How well do first-principles methods describe CoP (Pnma)?

Volume. Calculations give 12.78 Å³/atom with vdW-DF2, 11.23 Å³/atom with OFR2, 10.87 Å³/atom with LDA, 11.47 Å³/atom with GGA-PBE, 11.44 Å³/atom with SevenNet-l3i5 (machine-learned potential), 11.3 Å³/atom with r²SCAN, 10.84 Å³/atom with revPBE+D3, 11.81 Å³/atom with rVV10, 10.81 Å³/atom with HSEsol, 11.06 Å³/atom with GGA-PBEsol, 11.47 Å³/atom with PET-OMat-S (machine-learned potential), 11.06 Å³/atom with PBE0, 11.09 Å³/atom with HSE and 11.32 Å³/atom with MACE-MPA-0 (machine-learned potential). Experiment gives 11.66 Å³/atom (diffraction).

Formation energy. Calculations give -0.596 eV/atom with MACE-MPA-0 (machine-learned potential), -0.616 eV/atom with optB86b-vdW, -0.36 eV/atom with PBE0, -0.505 eV/atom with r²SCAN, -0.503 eV/atom with BEEF-vdW, -0.512 eV/atom with HSE06+D3, -0.6 eV/atom with GGA-PBE, -0.565 eV/atom with r2SCAN+D3, -0.778 eV/atom with LDA, -0.775 eV/atom with revPBE+D3, -0.303 eV/atom with vdW-DF2, -0.72 eV/atom with GGA-PBEsol, -0.661 eV/atom with vdW-DF-cx and -0.36 eV/atom with HSE. Experiment gives -125.6 kJ/mol, or -0.6509 eV/atom (formation enthalpy, 298 K, relative to white phosphorus).

Density. Calculations give 6.51 g/cm³ with GGA-PBE, 6.6 g/cm³ with r²SCAN, 6.65 g/cm³ with r2SCAN+rVV10 and 6.75 g/cm³ with GGA-PBEsol. Experiment gives 6.24 g/cm³ (MnP type) and 6.402 g/cm³ (x-ray).